[AM05] Ag2TlPBr6 (R-3): cell volume per atom = 31.4 Å3/atom
[rev-vdW-DF2] trigonal HgPbS (P3m1, no. 156): cell volume per atom = 29.8 Å3/atom
[r2SCAN+D3(BJ)] tetragonal Ga2SiSe (I-42d, no. 122): cell volume per atom = 22.8 Å3/atom
[LDA] tetragonal ZnPtNi2N (P4/mmm, no. 123): cell volume per atom = 10.9 Å3/atom
[PBEsol] rhombohedral Cu3AsSe3S (R3m, no. 160): cell volume per atom = 20.2 Å3/atom
[SevenNet-0 (machine-learned potential)] monoclinic Ba4PtP (P2/m, no. 10): cell volume per atom = 52.0 Å3/atom
[LDA] B2 KH, (001) biaxial strain, ε = +1.2%: cell volume per atom = 17.4 Å3/atom; vs experiment: unstrained KH (Fm-3m): volume = 23.15 Å³/atom (diffraction)
[HSE06] cubic SiC2N4 (Pn-3m, no. 224), P = 3 GPa: cell volume per atom = 20.4 Å3/atom
[MACE-MPA-0+D3(BJ) (machine-learned potential)] Bi2Sb2SSeTe4 (Cm): cell volume per atom = 30.3 Å3/atom
[HSE06] CuAl2-type Ta2Ni, (100) biaxial strain, ε = +2%: cell volume per atom = 15.8 Å3/atom; vs experiment: unstrained Ta2Ni (I4/mcm): volume = 15.69 Å³/atom (diffraction)
[r2SCAN] tetragonal Ba2InO3F (P4/nmm, no. 129), (001) biaxial strain, ε = +2%: cell volume per atom = 17.7 Å3/atom
[HISS] tetragonal NbPt (P4/mmm, no. 123): cell volume per atom = 15.9 Å3/atom
[SOGGA] tetragonal CdSiN2 (I-42d, no. 122), (001) biaxial strain, ε = +2.4%: cell volume per atom = 11.8 Å3/atom
[EAM (force field)] monoclinic Zr2Co2FeNi (C2/m, no. 12): cell volume per atom = 13.7 Å3/atom
[PET-OMat-S (machine-learned potential)] BaAg2GeS4 (I222): cell volume per atom = 24.7 Å3/atom; vs experiment: BaAg2GeS4 (I-42m): volume = 23.36 Å³/atom (diffraction)
[r2SCAN+SOC] orthorhombic Ti2HfC3 (Immm, no. 71): cell volume per atom = 11.0 Å3/atom
[r2SCAN] tetragonal Na4Be4AsP3 (I4mm, no. 107), P = 6 GPa: cell volume per atom = 14.7 Å3/atom
[HSE06+D3(BJ)] tetragonal Ti2SiPTe2 (P-4m2, no. 115): cell volume per atom = 18.3 Å3/atom
[PBE0] orthorhombic Sr2ZnAsBi (Cmc21, no. 36): cell volume per atom = 31.2 Å3/atom
[HSEsol] rhombohedral Pt3Cu2 (R-3m, no. 166): cell volume per atom = 13.6 Å3/atom
[HSE03+SOC] orthorhombic Au6LiAg (Cmmm, no. 65): cell volume per atom = 16.9 Å3/atom
[PET-OMAD-S (machine-learned potential)] cinnabar (HgS) (P3221): cell volume per atom = 23.2 Å3/atom; vs experiment: volume = 23.55 Å³/atom (diffraction)
[PET-OMAD-S (machine-learned potential)] tetragonal TiPdAu (I4mm, no. 107), (110) biaxial strain, ε = -0.5%: cell volume per atom = 15.5 Å3/atom
[r2SCAN] orthorhombic Zn2CuAl (Cmmm, no. 65): cell volume per atom = 13.8 Å3/atom